| Formula | Space group | System | Method | Remark | Result | experiment |
|---|---|---|---|---|---|---|
| TaWS4 | - | sheet | GGA-PBEsol | - | density of states within about 0.2 eV of the Fermi energy 0.414 states/eV per atom | - |
| As1 Cu3 S4 | Pmn21 | - | r²SCAN | - | heat of formation -0.30 eV per atom | formation enthalpy = -172.2 kJ/mol (powder, 298 K, EMF) |
| Zr3Ag4Ge2 | P-62m | -2% biaxial strain in the (0001) plane | LDA | - | volume per atom 17.4 Å3/atom | - |
| Ag2 Au3 In3 Pd4 | P-3m1 | under 9 GPa | r²SCAN | - | cell parameter a 4.514 angstrom; c-axis length 11.11 angstrom; mass per unit volume 13.36 g/cm³; mean nearest-neighbour distance 2.728 angstrom; min. Au–1NN distance 2.730 angstrom; longest Au bond length in the first coordination shell 3.205 angstrom | - |
| 2H-WSSe | - | - | r²SCAN | - | harmonic mean of the directional hole effective masses 0.673 m₀ | - |
| Ga3AlP2Sb2 | Pmm2 | - | PET-OMAD-S (machine-learned potential) | without LO-TO splitting | highest Γ-point phonon frequency 389 1/cm | - |
| LuTaO4 | P-4m2 | - | r²SCAN | - | volume per atom 11.0 Å3/atom | LuTaO4 (P2/c): volume = 11.92 Å³/atom (diffraction) |
| Al2 O6 Sr1 Zr1 | P4/mmm | - | GGA-PBEsol | doubtful | harmonic mean of the directional hole effective masses 0.791 m₀ | - |
| titanium nitride | - | - | optB88-vdW | - | K0 280 GPa | bulk modulus = 270 GPa (polycrystal, 298 K) |
| C3 Nb2 Ta1 | Cm | - | MS2 | doubtful: it includes the strain energy of another functional's geometry | heat of formation -0.49 eV per atom | - |
| tetragonal lead titanate | - | +1.6% axial strain in the [001] direction | SCAN | doubtful: it relaxed to a cell whose proportions differ from the given one's by over 8% | elastic strain energy -0.128 meV per atom; tension-positive uniaxial stress 0.160 GPa | - |
| Br1 Cl1 Li1 Na1 | R3m | -3% (0001) biaxial strain | r²SCAN | - | theoretical Eg 5.21 eV | - |
| Ga2 Mn1 O6 Pb1 | R-3 | under 3 GPa | HSE06 | - | maximum atom-resolved spin moment 2.975 μ_B | - |
| C1 N1 Ta1 V1 | P31m | +1.5% axial strain in the [11-20] direction | PET-OMat-S (machine-learned potential) | - | elastic strain energy 3.498 meV per atom; tension-positive uniaxial stress 7.355 GPa | - |
| Hf3TiSe8 | - | sheet, +1% uniaxial strain in its plane, at right angles to a shortest lattice vector, other dimensions held | GGA-PBE | doubtful: the gap is so narrow that the bands may be inverted | harmonic mean of the directional hole effective masses 0.152 m₀ | - |
| Cu2 Sb2 Se5 | - | sheet, in-plane strain: -1%, biaxial | WC | - | density of states within about 0.2 eV of the Fermi energy 0.606 states/eV per atom | - |
| C1 Ge2 Pb3 | P3m1 | - | PW91 | - | density of states within about 0.2 eV of the Fermi energy 0.280 states/eV per atom | - |
| C1 Cr3 Fe1 Y1 | P6/mmm | - | GGA-PBE | - | volume per atom 13.0 Å3/atom | - |
| A15 Cr3Ir | - | - | LDA | - | theoretical Eg 0.00 eV | band gap = 0 eV (a metal, no gap) |
| Al1 As6 In5 | Immm | cell parameters taken from In5AlSb6 | TPSS | - | density of states within about 0.4 eV of the Fermi energy 0.464 states/eV per atom | - |
| Mn1 S5 Zn4 | P3m1 | P3m1-ordered, unlike-pair fraction 20% | SevenNet-0 (machine-learned potential) | - | volume per atom 20.6 Å3/atom | - |
| GaAlNP | Pmm2 | -1% biaxial strain in the (001) plane | GGA-PBEsol | - | elastic strain energy 1.714 meV per atom; mean in-plane stress σ∥ (positive = tensile) -1.738 GPa | - |
| As2 Hg1 O6 | P-31m | - | RPBE | - | lowest zone-centre optic mode frequency (negative when imaginary) 89.71 1/cm | - |
| titanium orthosilicate | P2 | -0.5% (001) biaxial strain | GGA-PBEsol | doubtful | harmonic mean of the directional hole effective masses 2.159 m₀ | - |
| YRu2P2 | I4/mmm | +2% uniaxial strain along [001] | r²SCAN | - | volume per atom 15.8 Å3/atom | - |
| C1 Ge1 Si2 | Cm | under 16 GPa | PET-OMat-S (machine-learned potential) | - | volume per atom 13.7 Å3/atom | - |
| NbWS4 | P-6m2 | - | LDA+SOC | - | density of states within about 0.2 eV of the Fermi energy 0.425 states/eV per atom | - |
| InGaAlP3 | P3m1 | - | GGA-PBEsol | doubtful | εs 12.5 | - |
| Sc2PbSnO6 | P4/mmm | - | GGA-PBE | - | theoretical Eg 0.00 eV | - |
| cadmium selenide | - | sheet | optB88-vdW | without LO-TO splitting | highest Γ-point phonon frequency 198 1/cm | - |
| Al2 As3 Ga1 | P3m1 | - | GW (G0W0@PBE) | - | theoretical Eg 1.44 eV | - |
| Se4 Sn1 V1 | - | sheet, cell parameters taken from TaSnSe4 | LDA | - | work function φ 5.79 eV | - |